First-principles data

α-lithium aluminium oxide, (0001) plane strained biaxially by +1.5% by GW (G0W0@PBE) -> computed band gap 8.78 eV
MgLi₂SiS₄ [Pmn2₁] by PET-OMat-S (machine-learned potential) -> shear modulus (Hill average) 17.72 GPa, Young's modulus (Hill average) 46.50 GPa, Poisson's ratio (Hill average) 0.312, longitudinal speed of sound in a polycrystal 5.736 km/s, transverse speed of sound in a polycrystal 2.998 km/s, elastic Debye temperature 365.0 K
WCrS₂Se₂ [P3m1], (0001) plane strained biaxially by -2% by PET-MAD-S 1.6+D3(BJ) (machine-learned potential) -> energy relative to the unstrained cell 11.71 meV/atom, mean in-plane stress, positive in tension -5.218 GPa
trititanium pentaoxide [C2/m] by DFT-PBEsol -> volume 10.7 Å³/atom [expt.: volume = 10.93 Å³/atom (diffraction)]
ordered Ta₀.₇₅Nb₀.₂₅C [Pmm2], uniaxial [001] strain of +1.5% by DFT-PBE -> lattice constant a 3.041 Å, lattice constant b 5.746 Å, lattice constant c 5.373 Å, density 12.10 g/cm³, mean distance to the nearest neighbour 2.278 Å, shortest distance from Nb to its first shell of neighbours 2.283 Å
MgSeO [R3] by MACE-MPA-0 (machine-learned potential) -> formation energy -1.38 eV/atom
PbTi₂SnO₆ [P4/mmm] by DFT-PBEsol (remark: doubtful) -> electron effective mass 0.65 m_e
elemental bismuth [I4₁/amd] by DFT-PBE -> volume 34.0 Å³/atom [expt.: Bi (R-3m): volume = 35.39 Å³/atom (diffraction)]